Calculations on the (100) surface of Li2BaSiTe4 (I-42m) (11.2 Å film) with hybrid DFT (HSE06) yield a CBM depth below vacuum of 3.98 eV. Calculations on a neutral Pd vacancy (site 2 of 2) in Nb12Pd3In (Pmmm) (32-atom cell) with mBEEF yield an electronic density of states near the Fermi level (within about 0.4 eV) of 1.065 states/eV per atom. Calculations on yttrium gold aluminum silicide (Y3AuAl3Si2) (P31m) with rev-vdW-DF2 yield an electronic density of states near the Fermi level (within about 0.4 eV) of 0.454 states/eV per atom. Calculations on ordered W0.625Mo0.375 (R32) with OFR2 yield an electronic density of states near the Fermi level (within about 0.4 eV) of 0.507 states/eV per atom. With DFT (r2SCAN), we obtain for Zn_Al in AlBCu2S4 (I-4) (1 of 4 replaced) (remark: doubtful: the moment doesn't fit the electron count, so bands are partly filled on this k-mesh) a M_tot per cell of 0.784 μ_B and a maximum local spin moment of 0.065 μ_B. Calculations on the (10-10) surface of Mg4IrRh3 (R-3m) (6.3 Å film) with BEEF-vdW yield an electronic density of states near the Fermi level (within about 0.2 eV) of 0.847 states/eV per atom. With DFT-PBEsol, we obtain for a (0001) thin film of intermetallic TiCo3 (around 8 angstroms thick, outermost titanium swapped out for manganese) an electron work function of 5.02 eV. With DFT-PBEsol, we obtain for intermetallic Ca3PtZn3 (P-1) an electronic density of states near the Fermi level (within about 0.4 eV) of 0.599 states/eV per atom. Calculations on orthorhombic CuGeO3 (Pmma) with CHGNet 0.3.0+D3(BJ) (machine-learned potential) (remark: not the ground state) yield an atomic volume of 11.8 Å³ per atom. In the lab, it shows a volume of 11.95 Å³/atom (diffraction). Calculations on a (001)-oriented GeK2MgSe4 surface (I-42m) (10.0 Å slab) with TM yield an ionisation energy of 5.13 eV. Calculations on neutral Al_Co (site 2 of 3) in intermetallic NbCoAl (Amm2) (36-atom cell, μ_i = μ_i(pure element)) with hybrid DFT (HSE06) (remark: doubtful: it includes the strain energy of another functional's geometry) yield an E_form of -0.69 eV. Calculations on intermetallic Sc2PdAu (P4/mmm) with r²SCAN+SOC (remark: doubtful) yield an electronic density of states near the Fermi level (within about 0.2 eV) of 0.584 states/eV per atom. With DFT (r2SCAN), we obtain for Hf4Al3 (Cmmm) an electronic density of states near the Fermi level (within about 0.4 eV) of 0.439 states/eV per atom. Calculations on intermetallic YIrZn (P31m) with DFT (LDA) yield an electronic density of states near the Fermi level (within about 0.4 eV) of 0.469 states/eV per atom. Calculations on Au substituting for Ag in LaYAgZn (F-43m) (1 in 8) with DFT (r2SCAN) yield a substitutional energy of -1.17 eV. Calculations on neutral v_Ta (16-fold site) in intermetallic Ta6Ru7 (R-3m) (52-atom simulation cell) with DFT (r2SCAN) yield a mean radial displacement of the defect's first coordination shell (positive outward) of -0.034 Å and a maximum change in position of a host atom of 0.197 Å. Calculations on a (010)-oriented La6NS2Se3 surface (C2/m) (6.1 Å slab) with hybrid DFT (HSE06) yield an electron work function of 2.66 eV. Calculations on intermetallic Rh4Ni (I4/m) with r²SCAN+rVV10 yield an E_form of 0.04 eV/atom. Calculations on a (10-10)-oriented intermetallic Cu2Al surface (P-3m1) (7.1 Å slab) with DFT (r2SCAN) (remark: doubtful: the cells may differ in a second way, such as a distortion that only some of them made, so their differences needn't come from the stated change) yield an electronic density of states near the Fermi level (within about 0.2 eV) of 0.277 states/eV per atom. Calculations on the (100) surface of calcium lanthanum thorium nitride (CaLa2ThN4) (I4/mmm) (5.1 Å slab) with hybrid DFT (HSE06) yield a theoretical band gap E_g of 1.72 eV. With vdW-DF-cx, we obtain for ordered Mg0.4Cd0.6S0.2Te0.8 (R3m) a theoretical smallest direct gap of 1.024 eV. With N12, we obtain for ordered ZnS0.75Te0.25 (Cm) a median of the energy distribution of optical transitions of 5.766 eV. Calculations on intermetallic NiCu3Al6 (P3m1) with DFT-PBEsol yield an electronic density of states near the Fermi level (within about 0.2 eV) of 0.270 states/eV per atom, a G_H of 69.95 GPa, an isotropic Young's modulus in the Voigt–Reuss–Hill (VRH) scheme of 176.1 GPa, an elastic tensor component C11 of 220.0 GPa, an elastic tensor component C12 of 86.29 GPa and an elastic tensor component C13 of 52.55 GPa. With hybrid DFT (HSE06), we obtain for Sr2TiPd3As4 (P-4m2) an electronic density of states near the Fermi level (within about 0.4 eV) of 0.320 states/eV per atom. With HISS, we obtain for the (100) surface of MgZnTe2 (Pna21) (11.4 Å film) a theoretical smallest direct gap of 3.291 eV. Calculations on MoIr2Rh4Ga (P4/mmm) with PET-MAD-S 1.6 (machine-learned potential) yield an E_form of -0.31 eV/atom. Calculations on CaPtPdGe2 (I-4m2) with MACE-MPA-0 (machine-learned potential) yield an atomic volume of 19.1 Å³ per atom. Calculations on V4Cr3Mo2 (Cm) with SevenNet-l3i5 (machine-learned potential) yield an atomic volume of 13.2 Å³ per atom. With hybrid DFT (HSE06), we obtain for Na_Ca (site 1 of 2) in calcium manganese nitride (Ca3MnN4) (Pmn21) (1 of 12 replaced) a substitutional energy of 2.31 eV. Calculations on a (001)-oriented HfGa2-type Al2Ti surface (12.1 Å slab) with DFT (r2SCAN) yield a surface energy σ of 1.73 J m-2. Calculations on ordered Hf0.25Ti0.75Br2.5I0.5 (Cm) with HSE06+D3(BJ) (remark: doubtful) yield a maximum local spin moment of 1.411 μ_B. With DFT-PBEsol, we obtain for BaHf2PbS8Sr2 (Amm2) a theoretical band gap E_g of 0.64 eV.